BaAl2S4, (100) film, about 8 Å thick (on the ordered crystal's own axes), with O for the outermost S by HISS => EA 2.0 eV
PtAuAg2 (Pmm2), (110) surface, 9.2 Å film by DFT-r2SCAN (remark: doubtful) => mean density of states in a window of roughly ±0.2 eV centred on E$_{F}$ 0.346 states/eV per atom
ordered Cu$_{2}$ZnSiTe$_{0.5}$Se$_{3.5}$ (P1, no. 1) by DFT-PBEsol => formation energy referenced to the P1 phases of Cu$_{2}$ZnSiTe$_{4}$ and Cu$_{2}$ZnSiSe$_{4}$ 7.708 meV/atom
NbO (Pm-3m) by AM05+U => mean density of states in a window of roughly ±0.4 eV centred on E$_{F}$ 0.414 states/eV per atom
Pt$_{2}$In$_{3}$ (P$\bar{3}$m1, no. 164), (10$\bar{1}$0) face, 11.8 Å slab by DFT-r2SCAN => computed band gap 0.0 eV
2H-ScCuO2 (P63/mmc), Gd substituting for Sc, 1 in 8 by rev-vdW-DF2+U => computed maximum bandgap in the neighbourhood of the Fermi energy 2.294 eV, computed energy separation between the highest filled and lowest empty states 2.294 eV; vs experiment: undoped ScCuO2 (3-layer polytype, R-3m): optical gap 3.88 eV (powder, UV-vis absorption spectra)
SnPbSb$_{2}$O$_{4}$Cl$_{2}$ (Amm2, no. 38) by MACE-MPA-0 (machine-learned potential) (remark: doubtful: the cell and its end members may not have kept one structure) => formation energy referenced to the Cmcm phases of PbSbO$_{2}$Cl and SnSbO$_{2}$Cl -4.008 meV/atom
orthorhombic CsO$_{4}$I, (001) face, 7.2 Å slab by r2SCAN+rVV10 => E$_{surf}$ 0.2 J/m2
BaLa$_{5}$S$_{8}$ (I$\bar{4}$, no. 82), V$_\text{La}$[0] defect (site 1 of 2), 28-atom simulation cell by r2SCAN+D4 (remark: doubtful: the cell, or its vacuum, may be too small for this result) => mean density of states in a window of roughly ±0.4 eV centred on E$_{F}$ 0.499 states/eV per atom
BaCd (Pm$\bar{3}$m, no. 221) by r2SCAN-L => mean density of states in a window of roughly ±0.2 eV centred on E$_{F}$ 0.780 states/eV per atom, mean Fermi velocity ⟨v$_{F}$⟩ 5.843 10⁵ m/s
SiBiTe$_{3}$ (P$\bar{3}$1m, no. 162) by r2SCAN+rVV10 => effective mass of electrons 0.25 mₑ
AsO$_{2}$, P$_\text{O}$ defect (site 1 of 3) in a sheet, 1-in-16 replacement by DFT (LDA) (remark: doubtful) => EA 6.5 eV
BiIn$_{2}$SbTe$_{6}$ (Pm, no. 6) by rVV10 => heat of formation -0.2 eV atom⁻¹
NiPdGe (P$\bar{6}$2m, no. 189) by SOGGA => average volume per atom 13 Å³/atom
AuCu$_{2}$GeTe$_{4}$ (I$\bar{4}$2m, no. 121), S$_\text{Te}$ defect, 1-in-16 replacement by DFT-r2SCAN => mean density of states in a window of roughly ±0.4 eV centred on E$_{F}$ 0.424 states/eV per atom
K$_{2}$Ca$_{2}$SbBi (P4mm, no. 99), Te$_\text{Bi}$ defect, 1-in-4 replacement by DFT-r2SCAN (remark: doubtful: the moment doesn't fit the electron count, so bands are partly filled on this k-mesh) => total spin moment m$_{s}$ of the cell 0.778 Bohr magnetons, largest on-site spin moment 0.038 Bohr magnetons